B11 ZrAg (space group P4/nmm), at 6 GPa / optB88-vdW / V/N: 19.2 Å³/atom; vs expt.: ZrAg (P4/nmm) at ambient pressure: volume = 19.85 Å³/atom (diffraction)
periclase (magnesium oxide) / PET-OMAD-S (machine-learned potential) / V/N: 9.4 Å³/atom; vs expt.: volume = 9.35 Å³/atom (300 K, diffraction)
fluorite-type cobalt disilicide, uniaxial strain ∥ [001]: -0.75% / GFN1-xTB (tight binding) / V/N: 13.7 Å³/atom; vs expt.: unstrained CoSi2 (Fm-3m): volume = 12.87 Å³/atom (diffraction)
rock-salt ScS (space group Fm-3m) / RPBE / V/N: 18.3 Å³/atom; vs expt.: volume = 17.23 Å³/atom (diffraction)
hcp lithium (space group No. 194) / MEAM (force field) / V/N: 21.3 Å³/atom; vs expt.: volume = 21.34 Å³/atom (78 K, diffraction)
SrPd5 (space group P6/mmm) / LDA / V/N: 17.5 Å³/atom; vs expt.: volume = 18.37 Å³/atom (diffraction)
ZrTaAl2 (space group No. 123) / PBEsol / V/N: 17.5 Å³/atom
KZnSb (space group No. 194) / PBEsol / V/N: 30.5 Å³/atom; vs expt.: volume = 31.24 Å³/atom (diffraction)
rock-salt CaTe (space group Fm-3m), +2% biaxial strain in the (001) plane / PBE+D3(BJ) / V/N: 32.3 Å³/atom; vs expt.: unstrained CaTe (Fm-3m): volume = 31.93 Å³/atom (diffraction)
B2 MgRh / r²SCAN / V/N: 14.7 Å³/atom; vs expt.: volume = 14.88 Å³/atom (diffraction)
BN (space group F-43m), -1% uniaxial strain along [110] / r²SCAN / V/N: 5.9 Å³/atom; vs expt.: unstrained BN (F-43m): volume = 5.91 Å³/atom (diffraction)
Ta2NbCN2 (space group Amm2) / PBEsol / V/N: 11.4 Å³/atom
1T-tin disulfide, biaxially strained by +0.5% in the (0001) plane / PET-OMat-S+D3(BJ) (machine-learned potential) / V/N: 22.7 Å³/atom
rock-salt lutetium monosulfide (space group No. 225), biaxially strained by -0.75% in the (001) plane / r²SCAN / V/N: 19.0 Å³/atom; vs expt.: unstrained LuS (Fm-3m): volume = 18.85 Å³/atom (diffraction)
Sc2InYN4 (space group R-3m) / PBE / V/N: 12.8 Å³/atom
tantalum phosphide (TaP) (space group No. 109) / BLYP / V/N: 16.6 Å³/atom
Hf3TaC4 (space group No. 221) / PBE / V/N: 12.2 Å³/atom
Cu2Al3 (space group No. 164), biaxially strained by +1% in the (0001) plane / rVV10 / V/N: 15.4 Å³/atom
LiAlSi (space group F-43m), -1% biaxial strain in the (110) plane / PBEsol+D3(BJ) / V/N: 16.3 Å³/atom; vs expt.: unstrained LiAlSi (F-43m): volume = 17.38 Å³/atom (diffraction)
B1 lead selenide / PBEsol / V/N: 28.5 Å³/atom; vs expt.: volume = 28.45 Å³/atom (120 K, diffraction)
matlockite-type BaFCl (space group No. 129) / r²SCAN / V/N: 23.3 Å³/atom; vs expt.: volume = 23.56 Å³/atom (diffraction)
rock-salt strontium sulfide, biaxially strained by +1.5% in the (111) plane / LDA / V/N: 26.1 Å³/atom; vs expt.: unstrained SrS (Fm-3m): volume = 27.14 Å³/atom (diffraction)
ZB indium arsenide / PBEsol / V/N: 28.3 Å³/atom; vs expt.: volume = 27.79 Å³/atom (diffraction)
zinc-blende ZnS, P = 6 GPa / PBEsol / V/N: 18.0 Å³/atom; vs expt.: ZnS (F-43m) at ambient pressure: volume = 19.84 Å³/atom (diffraction)